Task: estimate the PET-OMat-S (machine-learned potential) result for Nb$_2$RhAl$_3$ (P6$_3$/mmc, #194).
Answer: VRH shear modulus G 95.35 GPa, polycrystalline Young's modulus (Hill) 236.7 GPa, elastic stiffness constant C$_{11}$ 270.9 GPa, elastic stiffness constant C$_{12}$ 74.83 GPa, elastic stiffness constant C$_{13}$ 103.5 GPa and elastic stiffness constant C$_{33}$ 266.8 GPa

Q: What does optPBE-vdW give for LaCo2AsN (Cmcm)?
A: The calculated E$_{gap}$ is 0.00 eV.
As measured, it has a band gap of 0 eV (metallic, no gap).

Task: estimate the r2SCAN result for the (110) surface of AuZn2Ga (P4/mmm) (4.9 Å film).
Answer: surface energy per unit area 0.50 J/m²

Q: What does r2SCAN+SOC give for a (101) slab of TaSn$_2$ (I4/mcm, #140) (10.8 Å thick film)?
A: The surface energy per unit area is 1.06 J/m².

Task: estimate the HSE06 result for zinc metagermanate (ZnGeO$_3$) (Pnma, #62).
Answer: calculated largest energy gap near the Fermi level 4.003 eV and calculated highest occupied to lowest unoccupied eigenvalue gap 4.003 eV

Task: estimate the PBEsol result for SrIrNiSb$_2$ (P4/nmm, #129).
Answer: heat of formation -0.52 eV per atom

Task: estimate the r2SCAN-L result for Ta3Si5C8 (P3m1).
Answer: DOS within ~0.4 eV of E$_F$ 0.294 states/eV per atom

Q: What does r2SCAN give for a (010) slab of Sc$_2$CoAs (Amm2, #38) (10.7 Å thick film)?
A: The magnetization M is 0.14 μ_B/atom.

Task: estimate the MACE-MPA-0 (machine-learned potential) result for a neutral Ge-on-P antisite in Ca2Co4Ge3P (P4mm) (40-atom cell, from the pure elements).
Answer: energy of formation 1.02 eV

Q: What does BEEF-vdW give for Co2PdPt (P-1)?
A: The magnetization M is 1.11 μ_B/atom.

Q: What does HSEsol give for a (001) slab of RbInPo (Cmcm, #63) (5.5 Å thick film)?
A: The calculated E$_{gap}$ is 1.38 eV.

Task: estimate the HSE06 result for a (101) slab of Hf$_2$Au$_3$ (P4/nmm, #129) (10.2 Å thick film).
Answer: calculated E$_{gap}$ 0.00 eV

Task: estimate the r2SCAN result for a (11$\bar{2}$0) slab of YRh$_2$PdGa$_4$ (R$\bar{3}$m, #166) (10.5 Å thick film).
Answer: workfunction 4.42 eV

Q: What does HSE06 give for a (10$\bar{1}$0) slab of Sc$_6$IrAs$_2$ (P$\bar{6}$2m, #189) (19.0 Å thick film) (remark: doubtful: it includes the strain energy of another functional's geometry)?
A: The surface energy per unit area is 0.83 J/m².

Task: estimate the v2-sregTM result for a (100) slab of TaPd$_8$ (I4/mmm, #139) (12.4 Å thick film).
Answer: calculated E$_{gap}$ 0.00 eV

Task: estimate the rVV10 result for a sheet of V2S (P4/nmm) (3 layers).
Answer: DOS within ~0.2 eV of E$_F$ 0.808 states/eV per atom